Calculated properties

At the a learned potential, harmonic, on a structure that the potential relaxed and DFT didn't level, RbAuPb2 (Cmcm) (element: Au) shows a minimum optical mode frequency at Γ from a machine-learning force field (MLFF, imaginary modes negative) of 39 cm^-1, a maximum phonon frequency at Γ from a machine-learned interatomic potential (no NAC) of 111 cm^-1, a lowest vibrational wavenumber among modes that double the unit cell (machine-learned force field, negative when imaginary) of 17 cm^-1, a MLIP minimum phonon frequency ω_min (negative if imaginary, otherwise 0) of 0 cm^-1, a phonon ω_max (MLIP) of 119 cm^-1 and an average phonon frequency from a machine-learning interatomic potential of 71 cm^-1.
At the a learned potential, harmonic, on a structure that the potential relaxed and DFT didn't level, (CH7N4)2(C3H2N8) (P21) shows a minimum optical mode frequency at Γ from a machine-learning force field (MLFF, imaginary modes negative) of 23 cm^-1, a maximum phonon frequency at Γ from a machine-learned interatomic potential (no NAC) of 3609 cm^-1, a lowest vibrational wavenumber among modes that double the unit cell (machine-learned force field, negative when imaginary) of 13 cm^-1, a MLIP minimum phonon frequency ω_min (negative if imaginary, otherwise 0) of 0 cm^-1, a phonon ω_max (MLIP) of 3612 cm^-1 and an average phonon frequency from a machine-learning interatomic potential of 1182 cm^-1.
At the a learned potential, harmonic, on a structure that the potential relaxed and DFT didn't level, α-MnMoO4 (C2/m) shows a minimum optical mode frequency at Γ from a machine-learning force field (MLFF, imaginary modes negative) of 20 cm^-1, a maximum phonon frequency at Γ from a machine-learned interatomic potential (no NAC) of 962 cm^-1, a lowest vibrational wavenumber among modes that double the unit cell (machine-learned force field, negative when imaginary) of -36 cm^-1, a MLIP minimum phonon frequency ω_min (negative if imaginary, otherwise 0) of -36 cm^-1 and a phonon ω_max (MLIP) of 993 cm^-1. Experiment gives MnMoO4 (C2/m) a highest zone-centre phonon of 944 cm⁻¹ (powder, Raman spectroscopy).
At the a learned potential, harmonic, on a structure that the potential relaxed and DFT didn't level, V3Ni (Pm-3n) shows a minimum optical mode frequency at Γ from a machine-learning force field (MLFF, imaginary modes negative) of 157 cm^-1, a maximum phonon frequency at Γ from a machine-learned interatomic potential (no NAC) of 345 cm^-1, a lowest vibrational wavenumber among modes that double the unit cell (machine-learned force field, negative when imaginary) of 113 cm^-1, a MLIP minimum phonon frequency ω_min (negative if imaginary, otherwise 0) of 0 cm^-1, a phonon ω_max (MLIP) of 349 cm^-1 and an average phonon frequency from a machine-learning interatomic potential of 210 cm^-1.